Calculated properties

At the MACE-MPA-0+D3(BJ) (machine-learned potential) level, In3Ga4P6As (space group R3m) ((0001) in-plane biaxial strain of +3%) shows a lowest optical phonon frequency at Γ (imaginary shown as negative) of 32.90 cm⁻¹. According to PET-MAD-S 1.6 (machine-learned potential), β-PbF2 has a volume of 17 A^3/atom. Experiment gives PbF2 (Fm-3m) a volume of 17.38 Å³/atom (diffraction). According to PBEsol, CaBeGe (space group F-43m) has a CBM effective mass of 0.36 m_e. According to LDA, Nb3CoAl3Ga2 (space group P-62m) (remark: doubtful) has a formation enthalpy of -0.4 eV/atom. At the HSE06 level, MoVIr2 (space group P4/mmm) (on the lattice of NbVIr2) shows a calculated E_g of 0.0 eV. According to SevenNet-0 (machine-learned potential), KLi2Bi (space group Pmmn) has a formation enthalpy of -0.5 eV/atom. According to HISS, BaPt2As (space group I-42d) has a bulk modulus K of 83 GPa. At the optB88-vdW level, TaNb3PN3 (space group Cm) shows an electronic DOS in a window of about ±0.2 eV centered on the Fermi energy of 0.059 states/eV per atom. At the PBEsol level, C15 ZrCr2 (space group Fd-3m) shows a lowest optical phonon frequency at Γ (imaginary shown as negative) of 189.4 cm⁻¹. According to BEEF-vdW, PbCd2ZnSe4 (space group Pm) ((001) in-plane biaxial strain of +2.4%) has an E_strain of 3.191 meV per atom and a mean in-plane stress σ_∥ (positive = tensile) of 0.804 GPa. At the r2SCAN+rVV10 level, TiReSeTe3 (space group P3m1) (on the lattice of TiZrSeTe3) shows an electronic DOS in a window of about ±0.2 eV centered on the Fermi energy of 0.561 states/eV per atom. According to rVV10, ScLuTe3 (space group Cmc21) has a formation enthalpy of -1.2 eV/atom. According to PBEsol, Ti2FeIr2PdAl2 (space group P-4m2) ((001) in-plane biaxial strain of +1%) (remark: without LO-TO splitting) has a highest-frequency Γ mode without LO–TO splitting of 350 cm⁻¹. At the OFR2 level, Al4AsBi3 (space group P-43m) shows a formation enthalpy of -0.1 eV/atom. At the r2SCAN level, MgHgTe2 (space group P3m1) shows a volume of 35 A^3/atom. According to r2SCAN, W2MoSi (space group Ama2) has a volume of 15 A^3/atom. According to PBEsol, In5PAs2Sb2 (space group Imm2) (applied [100]–[001] shear of +3.6%) (remark: without LO-TO splitting) has a highest-frequency Γ mode without LO–TO splitting of 305 cm⁻¹. According to r2SCAN, CuTl3As2Se2 (space group P-4m2) has a volume of 28 A^3/atom. At the MACE-MPA-0 (machine-learned potential) level, K2TeO3 (space group Cc) shows a G_Hill of 10.65 GPa, a Young's modulus E in the Hill approximation of 27.04 GPa, a ν (Hill average) of 0.270, a v_L (polycrystal) of 3.164 km s⁻¹, a transverse acoustic velocity v_T in polycrystalline form of 1.776 km s⁻¹ and a Debye characteristic temperature from elastic data of 213.9 K. According to HSE06, CuAu-ordered GaAlN2 (remark: doubtful: it includes the strain energy of another functional's geometry) has an energy relative to the R3m phase of -3.77 meV per atom. At the HSE06 level, Sc6Bi2SbS3 (space group C2/m) shows an electronic DOS in a window of about ±0.4 eV centered on the Fermi energy of 0.379 states/eV per atom, a highest zone-center phonon frequency of the computed cell of 299.6 cm⁻¹ and an alloy formation enthalpy from the R-3m parent compounds Sc2BiS and Sc2SbS of 1.306 meV per atom. At the PET-OMAD-S (machine-learned potential) level, MgHfIr2 (space group Fm-3m) shows a v_L (polycrystal) of 4.458 km s⁻¹, a transverse acoustic velocity v_T in polycrystalline form of 2.358 km s⁻¹ and a Debye characteristic temperature from elastic data of 313.0 K. At the HISS level, Ag2SiS3 (space group Cc) (remark: without LO-TO splitting) shows a highest-frequency Γ mode without LO–TO splitting of 602 cm⁻¹. According to evGW0@PBEsol, delafossite CuGaO2 (space group R-3m) ((10-10) in-plane biaxial strain of +0.5%) has a calculated E_g of 2.3 eV. As measured, unstrained CuGaO2 (R-3m) has a band gap of 2.55 eV (powder, optical absorption).